Simulation summary

formula & space group & case & method & remark & conduction band minimum below the vacuum level [eV] & lab value \\
\hline
ordered NaBr$_{0.5}$Cl$_{0.5}$ & P4/mmm, #123 & (110) slab, 11.5 Å thick & PBEsol & - & 1.96 & - \\
AlInGa10Te10Se2 & - & free-standing 2D crystal & PBEsol+D3 & doubtful & 3.58 & - \\
Rb-Bi compound Rb$_3$Bi & - & (0001) surface slab, approx. thickness 12 Å, Cs instead of the outermost Rb & HSE03 & - & 1.78 & - \\
zinc-blende InP & F$\bar{4}$3m, #216 & (110) slab, 8.4 Å thick & RPBE+D3(BJ) & - & 3.99 & electron affinity = 4.4 eV ((110) face, derived from the photoelectric threshold) \\
ordered Ga$_{0.5}$Al$_{0.5}$Sb & R3m, #160 & (11$\bar{2}$0) slab, 8.7 Å thick & PBEsol & - & 4.13 & - \\
alpha-quartz SiO2 & P3121 & (0001) surface, 5.5 Å film & PBEsol & - & 4.83 & SiO2 (phase not stated): electron affinity = 0.9 eV \\
ordered HfS$_{0.5}$Se$_{1.5}$ & Pm, #6 & ultrathin sheet, N = 2 layers & LDA & - & 5.39 & - \\
scandium yttrium aluminum nitride (ScYAlN$_3$) & P3m1, #156 & (11$\bar{2}$0) slab, 9.5 Å thick & PBE & - & 2.16 & - \\